thallium(I) oxide (Tl$_2$O) [Fm$\bar{3}$m, no. 225]
functional: DFT (PBE)
volume: 24.1 Å³/atom
lab value: Tl2O (R-3m): volume 22.51 Å³/atom (diffraction)

Cs2ScInBr6 [Fm-3m]
functional: hybrid DFT (HSE06)
calculated band gap: 3.02 eV

AsBaNi$_2$P [P4/nmm, no. 129]
functional: DFT (r2SCAN)
energy of formation: -0.81 eV/atom

CrS$_4$Tl$_3$ [I$\bar{4}$3m, no. 217]
functional: DFT (r2SCAN)
volume: 26.6 Å³/atom

SrFe12O19 [P63/mmc]
functional: r2SCAN+U
volume: 10.9 Å³/atom
lab value: volume 10.39 Å³/atom (diffraction)

BiCaTi [P4/nmm, no. 129]
functional: DFT (r2SCAN)
calculated band gap: 0.00 eV

BaGe$_2$Ni$_2$O$_8$ [P$\bar{1}$, no. 2], element: Li
functional: derived from the filling of voids (a learned potential's choice of filling)
capacity on filling it with Li: 99 mAh/g

BaMgS$_4$Si [P$\bar{4}$2m, no. 111]
functional: r2SCAN+rVV10
energy of formation: -1.59 eV/atom

TiFe5Si4 [I4/mmm]
functional: DFT (r2SCAN)
net moment: 0.00 μB/atom

Ag$_3$IrRh$_8$Zn$_{12}$ [I4/mmm, no. 139]
functional: DFT (r2SCAN)
net moment: 0.00 μB/atom

cadmium silicon phosphide chalcopyrite
functional: r2SCANh
calculated band gap: 2.07 eV
lab value: band gap 2.2 eV (chalcopyrite, 0 K)

Ba$_2$NiO$_6$Re [Fm$\bar{3}$m, no. 225]
functional: DFT (r2SCAN)
energy of formation: -2.31 eV/atom

Mn3Fe2Si3 [P63/mcm]
functional: DFT (PBE)
density: 6.48 g/cm³
energy above competing phases: 53 meV/atom
cohesive energy: 4.76 eV/atom
states at Fermi level: 0.87 per eV per atom

CoGeHgS$_4$ [I$\bar{4}$2m, no. 121]
functional: DFT (r2SCAN)
energy of formation: -0.35 eV/atom

Br$_2$Ca$_3$Cr$_2$O$_4$ [I4/mmm, no. 139]
functional: r2SCAN+rVV10
density: 4.27 g/cm³
cohesive energy: 5.17 eV/atom

Os2TiAl [Fm-3m]
functional: DFT (r2SCAN)
volume: 14.1 Å³/atom

HfPtSn [F$\bar{4}$3m, no. 216]
functional: r2SCAN+rVV10
net moment: 0.00 μB/atom

CeRu3Al2 [P6/mmm]
functional: DFT (PBE)
volume: 17.3 Å³/atom

AlMn$_6$Si$_2$V$_3$ [Immm, no. 71], double counting: fixed, kelvin: 600
functional: PBEsol+DMFT at 600 K with a fixed double counting, paramagnetic
paramagnet's gap by DMFT: 0.0 eV
mass enhancement by DMFT: 2.1
electronic heat capacity coefficient γ by DMFT, per formula unit: 67.1 mJ/(mol K²)
paramagnet's largest lasting local moment along one axis by DMFT: 1.0 μB
largest instantaneous local moment along one axis by DMFT: 2.26 μB

ordered NiSb$_{0.5}$P$_{1.5}$ [Pc, no. 7]
functional: DFT (r2SCAN)
density: 5.39 g/cm³
energy above competing phases: 154 meV/atom
cohesive energy: 3.89 eV/atom

Ag$_2$F$_{11}$Rb$_3$ [I4/mmm, no. 139]
functional: DFT (r2SCAN)
energy of formation: -1.88 eV/atom

F$_6$Fe$_2$Pb [Fddd, no. 70]
functional: PBE+U
largest atomic moment: 3.46 μB
magnetisation: 0.00 T
lead of parallel spins over the best other order: -1 meV per magnetic atom

FeO$_2$Pb [Imma, no. 74]
functional: a study of an altermagnet's splitting in HSE06 (with r2SCAN+U's k-mesh correction)
remark: from a coarse k-mesh
mean altermagnetic splitting in HSE06: 0.080 eV

strontium zirconate (SrZrO$_3$) [Pnma, no. 62]
functional: DFT (r2SCAN)
calculated band gap: 4.28 eV